First-principles data

Compound  Space group  System  observed  Method  Remark  Net moment [μB per atom]
MnZnS₂  P4̄m2  -  -  r2SCAN  -  0.00
PdNi₂Al  P4/mmm  -1.5% strain along the [001] axis, no transverse cell relaxation  -  HSE06  -  0.32
CuC₂N₂S₂  C2/m  -  -  rVV10  -  0.14
CaMnBr₄Cl₂  C2  -  -  LDA  -  0.38
cubic BaFeO₃  Pm3̄m  (111) in-plane biaxial strain of +1.2%  unstrained BaFeO3 (cubic perovskite, Pm-3m): saturation moment per atom 0.7 μB (powder, in a saturating field, magnetisation)  HISS  -  0.80
Heusler ScCo₂Sn  -  at a pressure of 20 GPa  ScCo2Sn (Fm-3m) at ambient pressure: saturation moment per atom 0.255 μB (at 4.2 or 5 K)  optB86b-vdW  -  0.25
MnCrB2  Amm2  -  -  WC  -  0.49
CrAl₃  I4/mmm  -  -  PBEsol+SOC  -  0.00
KLu2FeSe6  R-3  -  -  r2SCAN  -  0.33
W3Pt6CoCu2  Cmmm  -  -  PBEsol  -  0.20
L21 CrCo₂Al  -  -  saturation moment per atom 0.388 μB  rSCAN  -  0.75
NiZrO₃  R3̄  (101̄0) in-plane biaxial strain of +1%  -  HSE06  -  0.40
Cs2KCuF6  Fm-3m  -  -  HSE12  -  0.20
AlCo₂Ni  P4/mmm  -  -  optB88-vdW  -  0.65
CaFe2Si2  I4/mmm  +2% uniaxial strain along [100], other dimensions held  -  r2SCAN  -  0.83
MnCo₄Ga₃  R3̄m  -  -  HSE06  doubtful: the run may have ended in a false, metastable or unconverged electronic or spin state  1.33
CoRh  Amm2  -  -  r2SCAN  -  1.45
MnFeF₆  R3̄  -  -  PBEsol  not the ground state  0.98
hexagonal Gd₂O₃  P3̄m1  shear strain of +3.38% between the [11̄00] and [0001] directions  -  PBEsol+D3(BJ)+U  -  2.80
TaNb₂Co₂Mo  Cmmm  at the lattice parameters of TaNb₂W₂Mo  -  HSE06  -  0.58
Mn₂Mo  I4/mmm  -  -  OFR2  doubtful  0.96
Co₄Ni₃Pt₃Cu₂  I4/mmm  -  -  WC  -  0.83
CrB-type MnB  -  -  saturation moment per atom 0.77 μB (10 K, vibrating-sample magnetometry)  PBEsol+SOC  -  0.88
MnO₂  Pnnm  at a pressure of 4.5 GPa  -  BLYP+SOC  -  1.00
VHf₂S₃Se₃  P3m1  -  -  rVV10+SOC  -  0.12
Mn₃Pb  P6₃/mmc  -  -  PBEsol  -  1.21
VH₄O₂Cl₂  C2/m  -  -  LDA  not the ground state  0.33
Co10SiGe  C2/m  -  -  HSE06  -  1.50
ErSeF  P4/nmm  at the lattice parameters of ErSF  -  HSE06  -  0.97
Co₂AlGe  P4/mmm  at the lattice parameters of Co₂AlSi  -  optB88-vdW  -  0.29
MnRu₂Sb  R3̄m  -  -  r2SCAN  -  0.00
MnRh₂Al₃  P4/mmm  (110) in-plane biaxial strain of +2%  -  r2SCAN+SOC  -  0.46